{"compound": "C1 Ge2 O1 S1", "space_group": "Cc", "system": "under biaxial strain of +1.5% in the (001) plane", "method": "GGA-PBEsol", "calculated direct band gap [eV]": 1.528}
{"compound": "Hf1 O4 Sn1", "space_group": "Cmmm", "system": "under biaxial strain of +1% in the (001) plane", "method": "HSE06 hybrid DFT", "calculated direct band gap [eV]": 3.999}
{"compound": "ordered Cd₀.₅Zn₀.₅Se", "space_group": "P3m1", "method": "vdW-DF2", "calculated direct band gap [eV]": 0.230, "expt.": "Cd0.5Zn0.5Se (alloy, F-43m): band gap = 2.1 eV (experimental value quoted from Adachi's 2009 compilation)"}
{"compound": "O8 Si1 Ti1 Zr2", "space_group": "Cmm2", "method": "PBE0", "calculated direct band gap [eV]": 4.494}
{"compound": "Mg1 O3 Zn2", "space_group": "P3m1", "system": "under biaxial strain of +1.5% in the (0001) plane", "method": "PBE0@PBE", "calculated direct band gap [eV]": 3.605, "expt.": "Mg1 O3 Zn2 (alloy, P63mc): band gap = 3.99 eV (film, optical transmission)"}
{"compound": "ordered W₀.₅Mo₀.₅O₃", "space_group": "P4/nmm", "system": "+1% biaxial (110) strain at constant perpendicular cell length", "method": "GGA-PBEsol", "calculated direct band gap [eV]": 0.423}
{"compound": "ordered Sn₀.₁₂₅Si₀.₈₇₅", "space_group": "P4̄3m", "system": "+1% uniaxial strain parallel to [110]", "method": "GW (G0W0 from PBE)", "calculated direct band gap [eV]": 0.599}
{"compound": "Zr3Si3N8", "space_group": "Pm", "method": "PBE0@PBE", "calculated direct band gap [eV]": 3.823}
{"compound": "Ge2 N1 O1 P1", "space_group": "Cc", "system": "under biaxial strain of +3.6% in the (001) plane", "method": "HSE06@PBE", "calculated direct band gap [eV]": 3.146}
{"compound": "Ge2 Sb1 Sc1 Te5", "space_group": "Cm", "method": "HSE06 hybrid DFT", "calculated direct band gap [eV]": 0.640}
{"compound": "2H-WS2", "space_group": "P63/mmc", "method": "DFT-LDA", "calculated direct band gap [eV]": 1.655, "expt.": "smallest direct gap = 1.97 eV (roughly, as the A exciton's energy, at an unstated temperature, by spectroscopic ellipsometry, on exfoliated multilayer flakes)"}
{"compound": "Ga1 In2 P3", "space_group": "Imm2", "method": "PBE+D3(BJ)", "calculated direct band gap [eV]": 0.914}
{"compound": "Hf1 O1 Se1", "system": "atomically thin sheet, biaxially strained in plane by +0.5%", "method": "GGA-PBE", "calculated direct band gap [eV]": 1.817}
{"compound": "Mo1 O3", "space_group": "Cmcm", "method": "r2SCAN meta-GGA", "calculated direct band gap [eV]": 1.222, "expt.": "Mo1 O3 (orthorhombic alpha-Mo1 O3, Pnma): smallest direct gap = 3.2 eV (nanostructure, diffuse reflectance spectroscopy)"}
{"compound": "ordered Ge₀.₂₅Si₀.₇₅O₂", "space_group": "P312", "method": "DFT-LDA", "calculated direct band gap [eV]": 4.670}
{"compound": "Ga1 Ge2 Sb1 Se5", "space_group": "P3m1", "method": "r2SCAN meta-GGA", "remark": "doubtful: the gap is so narrow that the bands may be crossed or inverted", "calculated direct band gap [eV]": 0.467}
{"compound": "GeSiO4", "space_group": "P21", "method": "GGA-PBEsol", "calculated direct band gap [eV]": 4.217}
{"compound": "K1 O6 Sc1 Zr2", "space_group": "P4/mmm", "method": "HSE06 hybrid DFT", "calculated direct band gap [eV]": 3.441}
{"compound": "B1 AlN", "method": "HSE06 hybrid DFT", "calculated direct band gap [eV]": 6.824, "expt.": "AlN (F-43m): smallest direct gap = 5.93 eV (film, spectroscopic ellipsometry)"}
{"compound": "O4 Si1 Ti1", "space_group": "C2", "method": "PBEsol0", "calculated direct band gap [eV]": 6.231}
{"compound": "Ba1 O2 Sn1", "space_group": "P4mm", "method": "TASK", "calculated direct band gap [eV]": 1.740}
{"compound": "C1 Ge1", "space_group": "P3m1", "system": "under biaxial strain of -1.5% in the (0001) plane", "method": "GFN1-xTB (tight binding)", "calculated direct band gap [eV]": 3.181}
{"compound": "Al2 Ga1 In1 Sb4", "space_group": "P4̄m2", "system": "+2% strain along the [110] axis, no transverse cell relaxation", "method": "PBE+D3(BJ)", "calculated direct band gap [eV]": 0.151}
{"compound": "C2 Pb1 Si1", "space_group": "P3m1", "system": "under biaxial strain of -0.5% in the (101̄0) plane", "method": "GW (G0W0 from PBE)", "calculated direct band gap [eV]": 1.184}